{"compound": "tetragonal CaTiO3", "space_group": "I4/mcm", "system": "+2.4% uniaxial strain along [100]", "method": "HSE06", "computed lowest direct bandgap [eV]": 3.767, "E(ε) − E(0) [meV atom⁻¹]": 4.782, "tension-positive uniaxial stress [GPa]": 6.044, "experiment": "unstrained CaTiO3 (orthorhombic perovskite, Pnma): smallest direct gap 3.5 eV (Gamma-Gamma, approximate)"}
{"compound": "Ca3SO6", "space_group": "#148", "method": "MACE-MPA-0 (machine-learned potential)", "remark": "without LO-TO splitting", "ω_max(Γ) [cm-1]": 702}
{"compound": "CO2", "space_group": "#136", "method": "r²SCAN+rVV10", "unit-cell edge length c [Å]": 4.602, "density [g cm⁻³]": 1.805, "average nearest-neighbor distance [Å]": 1.160, "experiment": "CO2 (solid, Pa-3): density 1.56 g/cm³ (solid)"}
{"compound": "rock-salt GaN", "method": "r2SCAN", "V/N [Å³/atom]": 9, "experiment": "GaN (P63mc): volume 11.52 Å³/atom (diffraction)"}
{"compound": "SrLa2PbO6", "space_group": "#148", "method": "SevenNet-l3i5 (machine-learned potential)", "c44 [GPa]": 27.80, "Voigt-Reuss-Hill Poisson ratio ν_VRH": 0.276, "isotropic aggregate VP [km s⁻¹]": 4.338, "transverse elastic wave velocity in the polycrystal [km s⁻¹]": 2.412, "Debye temperature from elastic constants [K]": 309.9}
{"compound": "K2TeCl4I2", "space_group": "#87", "method": "PBEsol", "average electron effective mass [m_e]": 0.60}
{"compound": "CsYS2", "space_group": "#166", "method": "r²SCAN0", "computed lowest direct bandgap [eV]": 4.664}
{"compound": "WNbSSe3", "space_group": "#12", "method": "r²SCAN+D3(BJ)", "formation energy [eV/atom]": -0.9}
{"compound": "CSi5", "space_group": "R32", "system": "+0.5% biaxial strain in the (0001) plane", "method": "HSE06", "lattice strain Δd/d0 of the (0001) planes [%]": -0.097}
{"compound": "InSe", "system": "2D sheet", "method": "r2SCAN", "frequency of the lowest Γ-point optical mode (negative values denote imaginary frequencies) [cm-1]": 38.89}
{"compound": "InAl2B2Sb4P", "space_group": "#44", "method": "optPBE-vdW", "remark": "doubtful: it includes the strain energy of another functional's geometry", "formation energy [eV/atom]": 0.1}
{"compound": "LaNiO3", "space_group": "Imma", "system": "-4.5% biaxial strain in the (001) plane", "method": "PBEsol", "V/N [Å³/atom]": 10, "experiment": "unstrained LaNiO3 (R-3c): volume 11.25 Å³/atom (diffraction)"}